First-principles data

HSE06 predicts that CaCuSF [P4/nmm] has a calculated E_g of 2.91 eV.
r²SCAN predicts that C2 S1 Th2 [C2/c, no. 15] has a calculated E_g of 0.00 eV.
HSE06 predicts that Cu8 In7 Mg16 Se32 Ta1 [P1, no. 1] has a calculated E_g of 0.49 eV.
HSE06 gives La4 O12 Ti3 [R-3, no. 148] a calculated E_g of 4.58 eV. Experiment gives it a band gap of 3.95 eV (powder, diffuse reflectance onset).